At the r²SCAN level, KNaNdNbO5 (space group P4/nmm) shows a second-order elastic constant C11 of 190 GPa, a second-order elastic constant C12 of 39.6 GPa, a second-order elastic constant C13 of 47.5 GPa, a second-order elastic constant C33 of 115 GPa, a second-order elastic constant C44 of 31.8 GPa and a second-order elastic constant C66 of 30.5 GPa.
According to r²SCAN+rVV10, CrSiTe4 (space group C2/m) has a chromium 3d density of states at the Fermi energy per eV per chromium atom of 0.15, a silicon 3p density of states at the Fermi energy per eV per silicon atom of 0.053, a tellurium 5s density of states at the Fermi energy per eV per tellurium atom of 0.007 and a tellurium 5p density of states at the Fermi energy per eV per tellurium atom of 0.35.
At the r²SCAN level, Tl3BiF6 (space group C2/m) shows an electron DOS mass mde of 1.3 m0, a conduction-band effective DOS at 300 K of 3.6e+19 cm^-3, an energy separation between the two lowest conduction bands of 0.46 eV, a mh* of 0.77 m0, a m*_DOS,h of 0.76 m0 and an effective DOS Nv (T = 300 K) of 1.7e+19 cm^-3.
According to r²SCAN, Tl2CuAsO4 (space group P21/c) has a ΔE_hull of 19 meV/atom, an E_coh of 3.86 eV atom⁻¹, a density of 7.32 g/cm³ and a ΔEf with SOC of -1.036 eV atom⁻¹.
At the r²SCAN level, MgAuGa3 (space group P21/m) shows a NN Ga–Ga separation of 2.51 Å, a shortest Au–Ga distance of 2.58 Å and a shortest Mg–Au distance of 2.83 Å.
At the r²SCAN level, TiMn2Pd8 (space group C2/m) shows a titanium 3d density of states at the Fermi energy per eV per titanium atom of 1.10, a manganese 3d density of states at the Fermi energy per eV per manganese atom of 0.21 and a palladium 4d density of states at the Fermi energy per eV per palladium atom of 0.23.
At the r²SCAN+U level, GeV(BO3)2 (space group R-3) shows a ΔE_hull of 38 meV/atom and a density of 4.46 g/cm³.
According to r²SCAN, CaPdAl5 (space group P4/mmm) has a second-order elastic constant C11 of 181 GPa, a second-order elastic constant C12 of 22.6 GPa, a second-order elastic constant C13 of 42.8 GPa, a second-order elastic constant C33 of 167 GPa, a second-order elastic constant C44 of 61.5 GPa and a second-order elastic constant C66 of 43.4 GPa.
At the HSE06 level, Tl3MnO6 (space group R-3) shows a calculated bandgap energy of 0.00 eV.
At the r²SCAN level, ZnGaAl3 (space group P21/m) shows an E_f of 0.09 eV atom⁻¹.
At the r²SCAN+U level, ScInW2O8 (space group P-3m1) shows a splitting of the top two valence bands of 0.98 eV.
At the r²SCAN with spin–orbit coupling level, Cs3Cd2InBr8 (space group P-3m1) shows an energy separation of the spin-split valence bands of 0.00 meV, a spin-splitting parameter α of the valence band of 0.00 eV Å, a spin splitting of the conduction band of 0.00 meV and a conduction-band spin-splitting coefficient α of 0.00 eV Å.
According to r²SCAN, Ba2AuIn (space group P4/mmm) has an average volume per atom of 35.1 Å³ per atom.
According to r²SCAN with spin–orbit coupling, (CO2)(Cl2) (space group C2/m) has an energy separation of the spin-split valence bands of 0.00 meV, a spin-splitting parameter α of the valence band of 0.00 eV Å, a spin splitting of the conduction band of 0.00 meV and a conduction-band spin-splitting coefficient α of 0.00 eV Å.
According to r²SCAN, PdAu3In3Sn3 (space group P3m1) has a shortest Pd–In distance of 2.72 Å, a shortest Pd–Sn distance of 2.72 Å, a shortest Pd–Au distance of 2.75 Å, a shortest Au–In distance of 2.77 Å and a shortest Au–Sn distance of 2.80 Å.
According to r²SCAN, Hf6CrBi2 (space group P-62m) has a principal component of the electric field gradient at the chromium site of 3.86 ×10²¹ V/m², an EFG asymmetry (Cr) of 0.00, an unsigned quadrupole coupling constant (QCC) of Cr of 14.0 MHz, a highest Cr NQR frequency of 7.00 MHz, a principal component of the electric field gradient at the bismuth site of -0.82 ×10²¹ V/m² and an EFG asymmetry (Bi) of 0.00.
According to r²SCAN+rVV10, Y8GaGe3Se4 (space group R-3m) has an interband ε2 averaged over 800–2500 nm of 17.
At the r²SCAN+rVV10 level, LaVSe4 (space group P-1) shows an effective mass of electrons at an angle of 2° to the crystallographic a axis of 1.0 m0, a me* at 6° from the (010) plane normal of 3.0 m0 and an electron effective mass in a direction tilted 7 degrees from the c axis of 20 m0.
According to r²SCAN+U, delafossite CuCoO2 (space group R-3m) has an average volume per atom of 9.8 Å³ per atom. As measured, CuCoO2 (R-3m) has a volume of 10.05 Å³/atom (diffraction).
According to r²SCAN+rVV10, La3InTe2 (space group Immm) has an E_f of -1.43 eV atom⁻¹.
At the r²SCAN+rVV10 level, BaYAgSe3 (space group Cmcm) shows a second-order elastic constant C44 of 15.1 GPa, a second-order elastic constant C55 of 27.7 GPa and a second-order elastic constant C66 of 38.4 GPa.
At the r²SCAN+rVV10 level, GdMnBr (space group P-3m1) shows an E_f of -0.97 eV atom⁻¹.
At the r²SCAN+U level, ZnMnP2O7 (space group P-1) shows an occupation n_2p per O atom of 5.1 and a DOS-weighted average of E − E_VBM over occupied O 2p states of -4.28 eV.
At the r²SCAN level, NiPd3Zn12 (space group P4/mmm) shows an absorptive part of the interband relative permittivity at 3 eV of 9.8 and an absorptive part of the interband relative permittivity at 5 eV of 7.1.